When SbGaSe2Te (Cm) (-0.5% biaxial strain in the (100) plane) is calculated with PBE+D3(BJ), the unit-cell parameter a is 19.00 angstrom, the b lattice parameter is 3.914 angstrom, the cell length c is 6.879 angstrom, the volumetric mass density is 6.234 g cm⁻³, the ⟨d_NN⟩ is 2.738 angstrom and the shortest Se–neighbor distance in the first coordination shell is 2.573 angstrom. When W4PI (P4mm) is calculated with rev-vdW-DF2, the unit-cell parameter a is 3.217 angstrom, the cell length c is 10.55 angstrom, the volumetric mass density is 13.58 g cm⁻³ and the ⟨d_NN⟩ is 2.709 angstrom. When antimony telluride (R-3m) (+1% biaxial strain in the (0001) plane) is calculated with PBE+D3(BJ), the unit-cell parameter a is 4.317 angstrom, the cell length c is 29.50 angstrom, the volumetric mass density is 6.553 g cm⁻³, the ⟨d_NN⟩ is 3.045 angstrom, the shortest Te–neighbor distance in the first coordination shell is 3.016 angstrom and the longest Te–neighbour distance in the first coordination sphere is 3.159 angstrom. As measured, unstrained Sb2Te3 (Bi2Te3-type rhombohedral, R-3m) has a = 4.267, c = 30.451 Å (300 K, hexagonal setting, neutron powder diffraction). As measured, unstrained Sb2Te3 (R-3m) has a density of 6.29 g/cm³ (solid at its melting point). We ran PBE+U on CsCrOF3 (Pbam) and found that its unit-cell parameter a is 9.248 angstrom, its b lattice parameter is 11.73 angstrom and its cell length c is 3.963 angstrom. When ZnSnPAs (I2_12_12_1) is calculated with DFT-PBE, the unit-cell parameter a is 5.800 angstrom, the b lattice parameter is 5.830 angstrom, the cell length c is 11.70 angstrom, the volumetric mass density is 4.870 g cm⁻³, the ⟨d_NN⟩ is 2.469 angstrom and the shortest As–neighbor distance in the first coordination shell is 2.494 angstrom. When body-centered cubic titanium is calculated with DFT-PBEsol, the unit-cell parameter a is 3.209 angstrom, the volumetric mass density is 4.808 g cm⁻³ and the ⟨d_NN⟩ is 2.780 angstrom. When it is measured, a = 3.33 Å (β, bcc, phase stable above 900 C) and the density is 4.35 g/cm³ (β, high-temperature phase, first solid formed on freezing). We ran PBE+U on Na4NiTeO6 (P-1) and found that its unit-cell parameter a is 5.474 angstrom, its b lattice parameter is 5.738 angstrom and its cell length c is 9.683 angstrom. Experimentally, Na4NiTeO6 (P-1) has a = 5.405, b = 5.668, c = 9.565 Å (293 K, X-ray diffraction, on the paper's own axes). We ran DFT-PBE on Sn2GeSi (P3m1) (+1% uniaxial strain along [0001]) and found that its unit-cell parameter a is 4.278 angstrom, its cell length c is 7.315 angstrom, its volumetric mass density is 4.843 g cm⁻³, its ⟨d_NN⟩ is 2.620 angstrom, its shortest Ge–neighbor distance in the first coordination shell is 2.567 angstrom and its longest Ge–neighbour distance in the first coordination sphere is 2.708 angstrom. We ran DFT-PBE on TiCoNi3Si10 (R3m) and found that its unit-cell parameter a is 3.760 angstrom, its cell length c is 51.13 angstrom, its volumetric mass density is 4.486 g cm⁻³ and its ⟨d_NN⟩ is 2.333 angstrom. When SiCO4 (P2_1) is calculated with DFT-r2SCAN, the unit-cell parameter a is 4.357 angstrom, the b lattice parameter is 7.451 angstrom, the cell length c is 4.481 angstrom, the volumetric mass density is 2.718 g cm⁻³, the ⟨d_NN⟩ is 1.413 angstrom and the angle β between the conventional lattice vectors a and c is 119.0 degrees. We ran DFT-PBE on Sr2RuNbO6 (I4/m) (+0.75% biaxial strain in the (001) plane) and found that its unit-cell parameter a is 5.688 angstrom, its cell length c is 8.003 angstrom, its volumetric mass density is 5.966 g cm⁻³, its ⟨d_NN⟩ is 2.136 angstrom, its shortest Ru–neighbor distance in the first coordination shell is 2.018 angstrom and its longest Ru–neighbour distance in the first coordination sphere is 2.041 angstrom. We ran DFT-PBE on Ga2PSb (P-4m2) (+1.2% biaxial strain in the (001) plane) and found that its unit-cell parameter a is 4.188 angstrom, its cell length c is 5.820 angstrom, its volumetric mass density is 4.753 g cm⁻³, its ⟨d_NN⟩ is 2.509 angstrom, its shortest Sb–neighbor distance in the first coordination shell is 2.640 angstrom and its longest Sb–neighbour distance in the first coordination sphere is 2.640 angstrom. We ran DFT-PBE on wurtzite InAs (P63mc) (at 0.5 GPa) and found that its unit-cell parameter a is 4.356 angstrom, its cell length c is 7.157 angstrom, its volumetric mass density is 5.359 g cm⁻³, its ⟨d_NN⟩ is 2.671 angstrom and its average distance from the As site to its 4 nearest neighbors is 2.673 angstrom. As measured, InAs (F-43m) at ambient pressure has a density of 5.66 g/cm³ (300 K). As measured, InAs (wurtzite, P63mc) at ambient pressure has a = 4.274 Å. When 2H-WTe2 (P63/mmc) is calculated with rev-vdW-DF2, the unit-cell parameter a is 3.536 angstrom, the cell length c is 14.12 angstrom, the volumetric mass density is 9.541 g cm⁻³, the ⟨d_NN⟩ is 2.737 angstrom, the shortest Te–neighbor distance in the first coordination shell is 2.737 angstrom and the longest Te–neighbour distance in the first coordination sphere is 2.737 angstrom. Experimentally, WTe2 (orthorhombic, Pmn21) has a density of 9.43 g/cm³ (298 K). When TlGaSSe (P-6m2) (-1% uniaxial strain along [1-100]) is calculated with PBE+D3(BJ), the unit-cell parameter a is 3.861 angstrom, the cell length c is 15.92 angstrom, the volumetric mass density is 6.184 g cm⁻³, the ⟨d_NN⟩ is 2.530 angstrom, the shortest Se–neighbor distance in the first coordination shell is 2.499 angstrom and the longest Se–neighbour distance in the first coordination sphere is 2.507 angstrom. When stannous fluoride (P4_12_12) (+1% biaxial strain in the (110) plane) is calculated with DFT-PBE, the unit-cell parameter a is 5.311 angstrom, the cell length c is 8.670 angstrom, the volumetric mass density is 4.257 g cm⁻³, the ⟨d_NN⟩ is 2.116 angstrom, the shortest Sn–neighbor distance in the first coordination shell is 2.116 angstrom and the longest Sn–neighbour distance in the first coordination sphere is 2.370 angstrom. Experimentally, unstrained SnF2 (monoclinic, C2/c) has a density of 4.87 g/cm³ (single crystal).